First-principles data

Co2NiAl (P4/mmm), at 3 GPa; PBEsol+DMFT; largest screened d-shell local moment in the paramagnetic phase: 0.799 μ_B; maximum instantaneous local moment of a d shell: 1.567 μ_B; quasiparticle mass renormalization: 2.214
AgZrZn2 (Amm2); DFT-r2SCAN; ρ(300 K): 38.6 μΩ·cm
zirconium nickel phosphide (ZrNi₂P₂) (I4/mmm, no. 139); DFT (LDA); DOS within ~0.2 eV of EF: 0.387 states/eV per atom
InPS (P21/m), on the lattice of InAsS; DFT-PBEsol; computed VBM–CBM gap: 0.00 eV
paramontroseite vanadium dioxide, -1% biaxial strain parallel to (001); MACE-MPA-0 (machine-learned potential) (remark: without LO-TO splitting); top zone-centre optical mode: 703 1/cm [lab value: unstrained VO2 (low-temperature phase, P21/c): highest zone-centre phonon = 710 cm⁻¹ (infrared-active, E perpendicular to a_m, infrared spectroscopy)]
BaBr₂O₄ (Ccce, no. 68); r2SCAN+D3(BJ)-ATM; volume: 18.8 A^3/atom
K3NaS4O10 (Pm); DFT-r2SCAN; average ε∞: 2.452; long-wavelength refractive index n∞ averaged over polarisation directions: 1.566
actinium indium sulfide (AcInS₂) (P2₁/m, no. 11); MACE-MPA-0+D3(BJ) (machine-learned potential) (remark: doubtful: it relaxed to a cell whose proportions differ from the given one's by over 8%); volume: 24.7 A^3/atom
indium gallium aluminum arsenide (InGa₂Al₃As₆) (P3m1, no. 156), (0001)-plane biaxial strain: +4.5%, cell clamped out of plane; DFT-r2SCAN; energy difference ΔE with respect to the unstrained lattice: 47.54 meV atom⁻¹; mean biaxial stress (tension positive): 6.436 GPa
MgTi2Cu3 (P4/mmm), on the lattice of MgTi2Pd3; PBEsol+DMFT; largest screened d-shell local moment in the paramagnetic phase: 0.482 μ_B; maximum instantaneous local moment of a d shell: 1.718 μ_B; quasiparticle mass renormalization: 1.371
Nb-Ni compound NbNi₂ (Fd3̄m, no. 227); optB86b-vdW; formation energy per atom: -0.20 eV atom⁻¹
Cu-In compound Cu₅In (C2/m, no. 12), -3% biaxial strain parallel to (001); DFT-r2SCAN; longest Cu bond length in the first coordination shell: 2.731 Å; lattice strain perpendicular to the (001) planes: 2.486 %
33R-silicon carbide; SG4; volume: 10.3 A^3/atom [lab value: SiC (P3m1): volume = 10.34 Å³/atom (diffraction)]
beryllium copper aluminum selenide (BeCuAlSe₃) (Cm, no. 8); DFT-PBEsol; volume: 19.8 A^3/atom
Ca2AgZn3 (R-3m); MACE-MPA-0 (machine-learned potential); volume: 20.9 A^3/atom
zinc tungsten nitride (ZnWN₂) (P6₃mc, no. 186); rev-vdW-DF2; DOS within ~0.2 eV of EF: 0.043 states/eV per atom